compound  space group  case  method  remark  result  experimental value
tetragonal ordered Mg0.6Zn0.4O  I4/mmm  -  DFT (PBEsol)  -  conduction-band effective mass 0.27 m_0  -
orthorhombic Ge2 Se1 Sn1 Te2  Imm2  +3.6% biaxial strain in the (001) plane  DFT (PBE)  -  maximum first-shell Ge–neighbour separation r_max 3.325 Å; out-of-plane strain ε_⊥ for the (001) orientation -2.325 %  -
orthorhombic ordered PtSi0.5Ge0.5  Pmc2_1  +1% biaxial strain in the (001) plane  DFT (PBE)  -  atomic volume 16.3 Å³/atom  -
CrSBr  Pmmn  at 2 GPa  rev-vdW-DF2  -  lattice parameter a 3.499 Å; unit cell dimension b 4.688 Å; lattice parameter c 7.553 Å; crystallographic density D_x 4.395 g/cc; mean distance to the closest neighbouring atom 2.410 Å; shortest bond length from Cr to its first coordination sphere 2.371 Å  CrSBr (Pmmn) at ambient pressure: density 4.148 g/cm³ (single crystal, 100 K, X-ray density, single-crystal X-ray diffraction); CrSBr (orthorhombic FeOCl-type, Pmmn): a = 3.507, b = 4.748, c = 7.934 Å (160 K, Pmnm setting, neutron powder diffraction, on the paper's own axes)
cubic Al6 Co7 Ti4  Im-3m  -  AM05  doubtful  spin polarization around the Fermi energy -20.76 %  -
tetragonal Hf1 O6 Pb2 Ti1  I4mm  at 2.5 GPa  DFT (r2SCAN)  doubtful  conduction-band effective mass 0.94 m_0  -
tetragonal Lu1 S4 V1  I4_1/amd  -2% uniaxial strain along [110]  DFT (r2SCAN)  -  conduction-band effective mass 0.61 m_0  -
trigonal Ga3 N1 Sb2  P3m1  -  DFT (LDA)  -  mean density of states in a window of roughly ±0.2 eV centred on E_F 0.245 states/eV per atom  -
zinc-blende Si0.5Ge0.5  -  -  DFT (r2SCAN)  -  bulk modulus B_0 84 GPa  -
tetragonal Br1 N1 Pd2  P4_2  -  DFT (PBE)  -  lattice parameter a 7.307 Å; lattice parameter c 6.206 Å; crystallographic density D_x 6.149 g/cc; mean distance to the closest neighbouring atom 2.033 Å  -
rhombohedral ordered Ga0.6Al0.4N  R3m  -  DFT (PBEsol)  -  conduction-band effective mass 0.22 m_0  -
Cl3 In1  -  isolated sheet  DFT (PBE)  -  ionisation energy 8.19 eV  -